Simulation summary

AM05 gives scheelite-type BaO₄W a calculated least direct gap of 4.78 eV. r2SCAN+D4 gives BiKSe₂ in R-3m, No. 166 a formation energy of -0.92 eV/atom. Experiment gives Se2Ti (P-3m1) a band gap of 0.08 eV (1T, normal (undistorted) phase, single crystal, ARPES). optB86b-vdW predicts that 1T-Se₂Ti in P-3m1, No. 164 has a calculated band gap of 0.00 eV. Experimentally, Cr3Si (Pm-3n) has a formation enthalpy of -30 kcal/mol (298 K). vdW-DF2 gives Cr3Si in Pm-3n a formation energy of -0.14 eV/atom. Measurements on Mn5Si3 (P63/mcm) find a = 6.912, c = 4.81 Å (hexagonal). optB86b-vdW gives D8₈ Mn₅Si₃ a lattice constant a of 6.742 Å and a lattice constant c of 4.604 Å. SCAN predicts that rhombohedral F₃Ti has a magnetic moment of 0.25 μB/atom. Measurements on NdGaO3 (Pnma) find a volume of 11.44 Å³/atom (diffraction). MS2 gives NdGaO3 in Pnma a volume of 11.5 Å³/atom. When CaF2 (Fm-3m) is measured, the static permittivity is 6.7 (fluorite, 293 K). PBEsol gives alpha-CaF₂ a static dielectric constant of 8.1.